DFT results

We ran PBE0@PBE on BaSrCaMgSi2O8 (P3m1) (-1.5% uniaxial strain along [0001]) and found that its calculated energy band gap is 7.29 eV.
When HgZnTe2 (R3m) (+2.4% biaxial strain in the (0001) plane, other dimensions held) is calculated with PBEsol, the elastic strain energy is 10.62 meV/atom and the ⟨σ∥⟩ (tension positive) is 2.222 GPa.
When Ba2FeNbO6 (P4/mmm, #123) (+1.6% biaxial strain in the (110) plane, other dimensions held) is calculated with AM05, the average DOS within approximately ±0.2 eV of the Fermi level is 0.250 states/eV per atom, the spin polarization near EF is -47.40 % and the maximum local spin moment is 3.485 μB.
When VAuZn2 (P4/mmm) (on the lattice of MnAuZn2) is calculated with PBEsol, the calculated energy band gap is 0.00 eV.
When SnZnO2 (Pm) (at 0.5 GPa) is calculated with rev-vdW-DF2, the calculated direct band gap is 0.570 eV.
In the lab, unstrained TiS (P63/mmc) shows a volume of 15.18 Å³/atom (diffraction). When TiS (P63/mmc) (-0.5% uniaxial strain along [0001]) is calculated with PET-OMAD-S (machine-learned potential), the volume is 14.2 Å³ per atom.
When Pb2Sn2TeSSe2 (P4/mmm) (-0.75% biaxial strain in the (100) plane) is calculated with PBEsol, the volume is 27.8 Å³ per atom.
When LiCo3C (Pm-3m, #221) (spins ferromagnetic) is calculated with RPBE, the magnetization M is 0.41 μB/atom.
When CaY2SnS6 (P-6m2, #187) is calculated with PBE, the formation energy per atom is -1.38 eV atom⁻¹.
We ran r2SCAN+D3(BJ) on a freestanding sheet of BSb and found that its CBM depth below vacuum is 4.21 eV.
We ran WC on Co3Ru2PtSi3 (Amm2, #38) and found that its average DOS within approximately ±0.2 eV of the Fermi level is 0.988 states/eV per atom, its spin polarization near EF is -47.95 % and its maximum local spin moment is 1.315 μB.
We ran SCAN on Pt3LiPd (P21/m, #11) (remark: doubtful: it includes the strain energy of another functional's geometry) and found that its formation energy per atom is -0.36 eV atom⁻¹.
As measured, unstrained NaCl (Fm-3m) has a band gap of 9.0 eV. When rock-salt NaCl (Fm-3m) (-3% uniaxial strain along [111]) is calculated with PBEsol, the calculated direct band gap is 4.956 eV.
When Co3Ni3P2As4 (Cm, #8) (-0.8% biaxial strain in the (010) plane) is calculated with r2SCAN, the average DOS within approximately ±0.4 eV of the Fermi level is 0.416 states/eV per atom.
When wurtzite GaSb (P63mc, #186) is calculated with PET-OMAD-S (machine-learned potential), the volume is 28.5 Å³ per atom.
We ran PET-OMat-S (machine-learned potential) on full-Heusler FeCo2In (at 6 GPa) (remark: without LO-TO splitting) and found that its ω_max(Γ) is 247 1/cm.